Simulation summary

compound & space group & case & functional & remark & theoretical band-gap energy [eV] & measured \\
\hline
tetragonal In3 Pu1 & No. 123 & +2.4% biaxial strain in the (001) plane & DFT (r2SCAN) & not the ground state & 0.00 & - \\
MgZnLa2Ge2 & Immm & - & DFT (PBEsol) & - & 0.00 & - \\
orthorhombic N & No. 20 & at 2 GPa & HSE06+D3 & - & 9.05 & N2 (Pa-3): optical gap 8.5 eV (film, 6 K, VUV absorption) \\
orthorhombic O3 Se1 & No. 63 & at 1 GPa & DFT (LDA) & - & 2.04 & - \\
Pb5CdSe3Te3 & P3m1 & on the lattice of Pb5ZnSe3Te3 & hybrid DFT (HSE06) & - & 0.83 & - \\
triclinic Se1 Sn1 Te1 & No. 1 & on the lattice of GeSeTe & r²SCAN+D3(BJ) & - & 0.33 & - \\
Sc2Te3 & Fddd & +1.5% biaxial strain in the (100) plane & hybrid DFT (HSE06) & - & 0.72 & - \\
trigonal O6 Te1 W1 & No. 143 & - & DFT (PBEsol) & - & 1.93 & - \\
orthorhombic Ni5 Si1 & No. 59 & spins ferromagnetic & hybrid DFT (HSE06) & - & 0.00 & - \\
orthorhombic Hg2 S4 Te1 Zn3 & No. 44 & -1.6% biaxial strain in the (001) plane & DFT (PBEsol) & - & 0.00 & - \\
tetragonal Mg1 Pd1 Ti8 Zn2 & No. 139 & - & hybrid DFT (HSE06) & - & 0.00 & - \\
cubic Co1 Ru7 & No. 225 & - & DFT (PBEsol) & - & 0.00 & - \\
trigonal Bi5 S4 Sb1 Te5 & No. 156 & +2% biaxial strain in the (0001) plane, other dimensions held & SG4 & - & 0.16 & - \\
rhombohedral Li7 O6 Ta1 & No. 146 & +1% biaxial strain in the (10-10) plane & r²SCAN-L & - & 4.70 & - \\
hexagonal Cu6 Ni1 Pt3 Sc6 & No. 174 & - & hybrid DFT (HSE06) & - & 0.00 & - \\
monoclinic Rb8 S1 Se1 Te2 & No. 10 & - & DFT (PBEsol) & - & 1.78 & - \\
ε-FeSi & No. 198 & -4.5% biaxial strain in the (110) plane & hybrid DFT (HSE06) & - & 1.36 & unstrained FeSi (B20, P213): band gap 0.06 eV (approximate value) \\
Pd5Sn & Pmmn & on the lattice of Pd5Al & hybrid DFT (HSE06) & - & 0.00 & - \\
rock-salt NaF & Fm-3m & -1.6% biaxial strain in the (001) plane & GW (G0W0@LDA) & - & 11.25 & unstrained NaF (Fm-3m): band gap 11.5 eV \\
rhombohedral I6 In2 Zr1 & No. 148 & - & DFT (PBEsol) & - & 1.34 & - \\
trigonal Al1 Ni4 Ti2 Zn1 & No. 164 & -2.4% uniaxial strain along [1-100] & HISS & - & 0.00 & - \\
MnFeRhGe & F-43m & - & hybrid DFT (HSE06) & - & 0.00 & - \\
rhombohedral K1 Lu1 O2 & No. 166 & - & DFT (LDA) & - & 3.58 & - \\
Cd2Hg2ZnTe5 & I-4m2 & - & DFT (PBEsol) & doubtful: the gap is so narrow that the bands may be crossed or inverted & 0.04 & - \\